Computed values

delta-HfN | PBEsol | lattice constant a 4.497 Å | crystal density 14.06 g/cm^3 | mean nearest-neighbour distance 2.248 Å; vs measured: a = 4.52 Å (experimental value quoted from Structure Reports), density = 13.84 g/cm³ (fcc, theoretical density)
L11 CoPt, -4.5% uniaxial deformation along [0001] | PBEsol | lattice constant a 2.698 Å | c 12.17 Å | crystal density 16.50 g/cm^3 | mean nearest-neighbour distance 2.557 Å | shortest bond length from Pt to its first coordination sphere 2.557 Å | maximum first-shell bond length around platinum 2.698 Å; vs measured: unstrained CoPt (P4/mmm): density = 15.5 g/cm³
tetragonal WSi2, -1.2% uniaxial deformation along [110] | PBEsol | lattice constant a 3.187 Å | c 7.836 Å | crystal density 10.02 g/cm^3 | mean nearest-neighbour distance 2.588 Å | shortest bond length from Si to its first coordination sphere 2.588 Å | maximum first-shell bond length around silicon 2.625 Å; vs measured: unstrained WSi2 (I4/mmm): a = 3.211 Å; unstrained WSi2 (tetragonal MoSi2 type, I4/mmm): density = 9.88 g/cm³
La2CoCuSb4 (#115), (001) plane strained biaxially by -1.5% | PBEsol | lattice constant a 4.319 Å | c 10.09 Å | crystal density 7.831 g/cm^3 | mean nearest-neighbour distance 2.856 Å | shortest bond length from La to its first coordination sphere 3.241 Å | maximum first-shell bond length around lanthanum 3.849 Å
AlCu (Pmmn) | PBE | lattice constant a 2.876 Å | unit cell dimension b 3.684 Å | c 5.174 Å | crystal density 5.483 g/cm^3 | mean nearest-neighbour distance 2.534 Å | shortest bond length from Al to its first coordination sphere 2.534 Å; vs measured: AlCu (body-centered orthorhombic): density = 5.13 g/cm³
BaCaTi2O6 (#25), +1.5% uniaxial deformation along [010] | r2SCAN | lattice constant a 3.900 Å | unit cell dimension b 7.919 Å | c 4.004 Å | crystal density 4.957 g/cm^3 | mean nearest-neighbour distance 2.050 Å | shortest bond length from O to its first coordination sphere 1.837 Å
orthorhombic MnCoSi (Pnma) | PBE | lattice constant a 5.717 Å | unit cell dimension b 3.650 Å | c 6.858 Å | crystal density 6.589 g/cm^3 | mean nearest-neighbour distance 2.342 Å | shortest bond length from Mn to its first coordination sphere 2.509 Å; vs measured: a = 5.857, b = 3.688, c = 6.856 Å (diffraction, on the paper's own axes)
β-Fe2PO5, (001) plane strained biaxially by -2% | PBEsol | lattice constant a 5.228 Å | c 12.75 Å | crystal density 4.245 g/cm^3 | mean nearest-neighbour distance 1.718 Å | shortest bond length from P to its first coordination sphere 1.530 Å | maximum first-shell bond length around phosphorus 1.530 Å; vs measured: unstrained Fe2PO5 (β, I41/amd): a = 5.336, c = 12.457 Å; unstrained Fe2PO5 (Pnma): density = 4.18 g/cm³ (single crystal, direct density measurement)
Sn2ZnF6 (Immm) | rev-vdW-DF2 | lattice constant a 4.135 Å | unit cell dimension b 5.354 Å | c 12.21 Å | crystal density 5.122 g/cm^3 | mean nearest-neighbour distance 2.157 Å
WPt6Al6 (#8), (001) plane strained biaxially by -3% | PBEsol | lattice constant a 10.08 Å | unit cell dimension b 7.469 Å | crystal density 12.51 g/cm^3 | mean nearest-neighbour distance 2.538 Å | maximum first-shell bond length around tungsten 3.117 Å
In4AsSb3 (Amm2) | r2SCAN | lattice constant a 4.560 Å | unit cell dimension b 9.127 Å | c 12.89 Å | crystal density 5.567 g/cm^3 | mean nearest-neighbour distance 2.748 Å
Ni2PAs (Amm2), Amm2 order with 39% unlike pairs | PBEsol | lattice constant a 4.908 Å | unit cell dimension b 3.495 Å | c 18.21 Å | crystal density 7.121 g/cm^3 | mean nearest-neighbour distance 2.319 Å
HfZr2TiO8 (#38) | PBEsol | lattice constant a 3.532 Å | unit cell dimension b 7.051 Å | c 10.34 Å | crystal density 6.924 g/cm^3 | mean nearest-neighbour distance 2.003 Å
rock-salt VC | PBE | lattice constant a 4.162 Å | crystal density 5.800 g/cm^3 | mean nearest-neighbour distance 2.081 Å; vs measured: a = 4.169 Å (NaCl type, stoichiometric composition), density = 5.8 g/cm³
tetragonal HfO2, -2.4% uniaxial deformation along [001] | PBEsol | lattice constant a 3.575 Å | c 5.021 Å | crystal density 10.89 g/cm^3 | mean nearest-neighbour distance 2.078 Å | shortest bond length from Hf to its first coordination sphere 2.078 Å | maximum first-shell bond length around hafnium 2.078 Å; vs measured: unstrained HfO2 (tetragonal, P42/nmc): density = 10.1 g/cm³
In3GaSbBi3 (Pmm2), -0.5% uniaxial strain along [100] | PBEsol | lattice constant a 4.792 Å | unit cell dimension b 4.832 Å | c 9.608 Å | crystal density 8.679 g/cm^3 | mean nearest-neighbour distance 3.051 Å | shortest bond length from Bi to its first coordination sphere 3.049 Å
InGaN2 (#156), 25% unlike-species pairs, P3m1 ordering | PBEsol | lattice constant a 3.354 Å | c 11.00 Å | crystal density 6.586 g/cm^3 | mean nearest-neighbour distance 2.009 Å
Mo3VSe8 (#25) | r2SCAN+D3(BJ) | lattice constant a 3.306 Å | unit cell dimension b 12.83 Å | c 5.737 Å | crystal density 6.624 g/cm^3 | mean nearest-neighbour distance 2.506 Å | shortest bond length from Se to its first coordination sphere 2.470 Å
Y2Sc3N5 (R-3m) | PBEsol | lattice constant a 3.275 Å | c 40.09 Å | crystal density 5.120 g/cm^3 | mean nearest-neighbour distance 2.298 Å
HfMnGe (#189), +1.5% uniaxial deformation along [0001] | PBEsol | lattice constant a 6.494 Å | c 3.823 Å | crystal density 10.92 g/cm^3 | mean nearest-neighbour distance 2.560 Å | shortest bond length from Mn to its first coordination sphere 2.456 Å | maximum first-shell bond length around manganese 3.037 Å; vs measured: unstrained HfMnGe (P-62m): a = 6.699, c = 3.803 Å
Ta2S5 (Cmmm) | r2SCAN | lattice constant a 4.883 Å | unit cell dimension b 14.89 Å | c 4.740 Å | crystal density 5.033 g/cm^3 | mean nearest-neighbour distance 2.381 Å | shortest bond length from S to its first coordination sphere 2.342 Å
SiO2 (#9) | PBEsol | lattice constant a 5.084 Å | unit cell dimension b 8.733 Å | c 8.385 Å | crystal density 2.144 g/cm^3 | mean nearest-neighbour distance 1.616 Å | lattice parameter β (conventional cell) 91.53 degrees; vs measured: a = 18.49, b = 4.991 Å (single crystal, single-crystal X-ray diffraction, on the paper's own axes), density = 2.27 g/cm³ (low tridymite (monoclinic), 293 K)
AuAg2Bi2 (Cmce), at 0.5 GPa | r2SCAN | lattice constant a 10.79 Å | unit cell dimension b 8.724 Å | c 4.972 Å | crystal density 11.79 g/cm^3 | mean nearest-neighbour distance 2.919 Å | shortest bond length from Ag to its first coordination sphere 2.854 Å
GeSi2N4 (#74), -1.2% uniaxial deformation along [100] | PBEsol | lattice constant a 5.517 Å | unit cell dimension b 5.602 Å | c 7.951 Å | crystal density 4.996 g/cm^3 | mean nearest-neighbour distance 1.822 Å | shortest bond length from Si to its first coordination sphere 1.769 Å
W2GeSi3 (Imma), at 3 GPa | PBE | lattice constant a 4.585 Å | unit cell dimension b 9.182 Å | c 7.934 Å | crystal density 10.43 g/cm^3 | mean nearest-neighbour distance 2.606 Å | shortest bond length from W to its first coordination sphere 2.591 Å
Ga3AlSb3As (#38), (001) plane strained biaxially by -1.2% | PBE | lattice constant a 4.260 Å | unit cell dimension b 8.536 Å | c 12.32 Å | crystal density 5.014 g/cm^3 | mean nearest-neighbour distance 2.585 Å | shortest bond length from Sb to its first coordination sphere 2.630 Å
La2CdMoO6 (#148), (0001) plane strained biaxially by -1% | PBEsol | lattice constant a 5.859 Å | c 13.67 Å | crystal density 7.138 g/cm^3 | mean nearest-neighbour distance 2.095 Å | shortest bond length from La to its first coordination sphere 2.330 Å | maximum first-shell bond length around lanthanum 2.330 Å
ZrPtS4 (#10), +1.2% uniaxial deformation along [010] | PBE+D3(BJ) | lattice constant a 5.602 Å | unit cell dimension b 3.651 Å | c 5.809 Å | crystal density 5.804 g/cm^3 | mean nearest-neighbour distance 2.452 Å | shortest bond length from S to its first coordination sphere 2.426 Å
cubic double perovskite Sr2NiWO6, (111) plane strained biaxially by -1.6% | PBEsol | lattice constant a 7.793 Å | crystal density 7.216 g/cm^3 | mean nearest-neighbour distance 2.080 Å | shortest bond length from Sr to its first coordination sphere 2.728 Å | maximum first-shell bond length around strontium 2.785 Å | lattice strain Δd/d0 of the (111) planes 1.365 %; vs measured: Sr2NiWO6 (tetragonal double perovskite, I4/m): density = 6.97 g/cm³ (powder, nanostructure, 292 K, X-ray density, nanocrystalline, 49 nm crystallites, XRD Rietveld refinement)
Zn6WO8 (#225), 8 GPa | LDA | lattice constant a 8.406 Å | crystal density 7.873 g/cm^3 | mean nearest-neighbour distance 2.046 Å | shortest bond length from Zn to its first coordination sphere 2.102 Å | maximum first-shell bond length around zinc 2.105 Å | ΔV/V0 -5.081 %
Au (#225) | PBEsol | lattice constant a 4.083 Å | crystal density 19.22 g/cm^3 | mean nearest-neighbour distance 2.887 Å; vs measured: a = 4.08 Å (fcc), density = 19.3 g/cm³ (pure)
TiTaGe2 (#25), (100) plane strained biaxially by -1% | PBEsol | lattice constant a 2.998 Å | unit cell dimension b 4.173 Å | c 5.107 Å | crystal density 9.721 g/cm^3 | mean nearest-neighbour distance 2.691 Å | shortest bond length from Ge to its first coordination sphere 2.681 Å